Simulation summary

Cu2As (P4/nmm), (100) face, 5.6 Å film by DFT (PBEsol) => avg. NN distance rNN 2.391 angstrom, slab thickness d between the centres of the outermost atoms 3.962 angstrom, shortest interatomic distance 2.351 angstrom
rock-salt ScN by r2SCAN meta-GGA => GH 167.6 GPa, modulus of elasticity (Hill average) 398.1 GPa, second-order elastic constant C11 417.1 GPa, second-order elastic constant C12 109.9 GPa, second-order elastic constant C44 177.7 GPa, νH 0.188
zinc-blende CuCl, (110) face, 11.2 Å film by r2SCAN+D3(BJ) => E_vac − E_VBM 5.56 eV
KMgBi, (100) surface slab, about 7 Å thick (on the ordered crystal's own axes) by PBE+rVV10L => EA 3.32 eV
NaI (Fm-3m), (110) surface, 6.8 Å film by DFT (PBE) (remark: doubtful: it includes the strain energy of another functional's geometry) => E_surf 0.20 J/m²
CrFeBr6 (R3), ultrathin sheet, 1 layer by DFT-LDA (remark: not the ground state; doubtful: it includes the strain energy of another functional's geometry) => heat of formation -0.88 eV/atom
HfTiSi2 (Pmc21) by DFT (PBE) => a-axis lattice constant 3.725 angstrom, unit cell dimension b 5.149 angstrom, c 6.758 angstrom, D_calc 7.238 g/cm3, avg. NN distance rNN 2.542 angstrom, shortest interatomic distance 2.437 angstrom
ZnAs (Pbca) by DFT (PBE) => a-axis lattice constant 5.745 angstrom, unit cell dimension b 7.324 angstrom, c 7.635 angstrom, D_calc 5.802 g/cm3, avg. NN distance rNN 2.480 angstrom, shortest interatomic distance 2.465 angstrom [experiment: a = 5.679, b = 7.277, c = 7.559 Å (powder, X-ray diffraction, on the paper's own axes)]
ordered Al0.5In1.5S3 (R3), neutral H interstitial, 30-atom cell by DFT (PBEsol) => calculated widest band gap in the vicinity of the Fermi level 0.965 eV, calculated E_gap (HOMO-LUMO) 0.000 eV
HgPBr (Cm), ultrathin sheet, 1 layer by PBE+D3(BJ) => avg. NN distance rNN 2.373 angstrom, thickness excluding van der Waals radii 2.495 angstrom, a-axis lattice constant 4.420 angstrom
B2 CoTi (Pm-3m), (110) face, 8.4 Å film by DFT (PBE) => electron work function 4.08 eV
Ta3VSe8 (C2/m) by r2SCAN meta-GGA (remark: doubtful: it includes the strain energy of another functional's geometry) => heat of formation -0.86 eV/atom
wurtzite InN, Pb-on-In substitution, 25% Pb by DFT-LDA (remark: doubtful) => total spin moment per cell 0.000 Bohr magnetons, maximum spin magnetic moment on a single atom 0.000 Bohr magnetons
Hf2ZrSnO8 (Pmmm), neutral Hf vacancy (site 2 of 2), 24-atom cell by DFT (PBEsol) => total spin moment per cell 3.999 Bohr magnetons, maximum spin magnetic moment on a single atom 0.627 Bohr magnetons
ordered In0.5Ga0.5Se (P4/mmm), (110) face, 8.5 Å film by PET-MAD-S 1.6 (machine-learned potential) => E_surf 0.32 J/m²
FeIn2S4 (I41/amd), Cr-on-Fe substitution, 1 in 4 by DFT (PBE) => DOS within ~0.4 eV of EF 0.443 states/eV per atom, spin polarization near EF -36.57 %, total spin moment per cell 15.95 Bohr magnetons, maximum spin magnetic moment on a single atom 3.420 Bohr magnetons
face-centered cubic Pt, (110) face, 9.7 Å film by DFT (PBEsol) => electron work function 5.31 eV [experiment: work function 5.4 eV ((110) face)]
Mn (Fm-3m), (111) face, 14.0 Å film by PET-MAD-S 1.6 (machine-learned potential) => E_surf 2.98 J/m²
La2GaAl2As (Imm2), (010) face, 4.3 Å film by r2SCAN meta-GGA (remark: doubtful: it includes the strain energy of another functional's geometry) => E_surf 0.99 J/m²
Hf5N5O2 (C2/m), neutral Hf vacancy (next to 5 N and 1 O), 36-atom cell, from the pure elements by SevenNet-l3i5 (machine-learned potential) => formation enthalpy 4.91 eV
M'-LuTaO4 by DFT (PBEsol) => D_calc 10.07 g/cm3, avg. NN distance rNN 1.966 angstrom, a-axis lattice constant 5.028 angstrom, unit cell dimension b 5.330 angstrom, c 5.199 angstrom, angle between the a and c axes of the conventional cell 96.20 deg [experiment: a = 5.237, b = 5.424, c = 5.058 Å (M'-type fergusonite, P2/a, ceramic, P2/a setting, powder XRD, on the paper's own axes); LuTaO4 (phase not stated): density 9.75 g/cm³]
In3GaTeSe3 (P3m1), Si-on-Ga substitution, 1 in 4 by DFT-LDA (remark: doubtful) => total spin moment per cell 0.201 Bohr magnetons, maximum spin magnetic moment on a single atom 0.014 Bohr magnetons
PtPdSi2 (P21/m), Au-on-Pd substitution, under -3% of biaxial strain in the (010) plane (on the ordered crystal's own axes), 1 in 8 by DFT (PBEsol) => DOS within ~0.4 eV of EF 0.247 states/eV per atom
defect chalcopyrite ZnGa2S4, neutral Ga vacancy (site 2 of 2), 35-atom cell by HSE06@PBE => calculated widest band gap in the vicinity of the Fermi level 2.410 eV, calculated E_gap (HOMO-LUMO) 0.477 eV, total spin moment per cell 2.998 Bohr magnetons, maximum spin magnetic moment on a single atom 0.309 Bohr magnetons
Cd3Se2S (Imm2) by DFT (PBE) => calculated energy band gap 0.59 eV
CaCoSi2O6 (C2/c), neutral H interstitial, 40-atom cell by DFT (PBEsol) => maximum host-atom displacement Δr_max 0.258 angstrom
BaSrTiSnO6 (I-4) by revPBE (remark: doubtful) => directionally averaged hole effective mass (harmonic mean) 1.321 m₀
Y3Sc2InN6, (010) surface slab, about 7 Å thick ({110} on the underlying tetragonal axes) by DFT (PBEsol) => EA 2.65 eV
ZrTa2C3 (P-3m1), (10-10) face, 11.1 Å film by WC => DOS within ~0.2 eV of EF 0.280 states/eV per atom
TiNbSi4 (F222) by DFT (PBEsol) => a-axis lattice constant 4.782 angstrom, unit cell dimension b 8.256 angstrom, c 8.566 angstrom, D_calc 4.971 g/cm3, avg. NN distance rNN 2.532 angstrom, shortest interatomic distance 2.516 angstrom
Al3As2Sb (P3m1) by r2SCAN meta-GGA => calculated energy band gap 1.08 eV
GeSi3 (R-3m), neutral Si-on-Ge antisite, 32-atom cell by GFN1-xTB (tight binding) => DOS within ~0.4 eV of EF 0.720 states/eV per atom